{"compound": "Mg3Pb", "space_group": "P63/mmc", "system": "on the lattice of Mg3Ge", "method": "PBE", "calculated E_g [eV]": 0.0}
{"compound": "Cd2Hg2ZnSe5", "space_group": "Imm2", "method": "Stillinger-Weber (force field)", "remark": "without LO-TO splitting", "top zone-centre optical mode [cm⁻¹]": 303}
{"compound": "monoclinic indium(II) selenide", "method": "PET-OMat-S+D3(BJ) (machine-learned potential)", "bulk modulus K [GPa]": 26, "lab value": "bulk modulus = 44 GPa (equation-of-state fit)"}
{"compound": "orthorhombic AuSbH4", "space_group": "Cmmm, #65", "system": "at 4.5 GPa", "method": "r2SCAN+D3(BJ)", "remark": "doubtful: the k-mesh, or the interpolation on it, may be too coarse", "electronic density of states near the Fermi level (within about 0.2 eV) [states/eV per atom]": 0.179}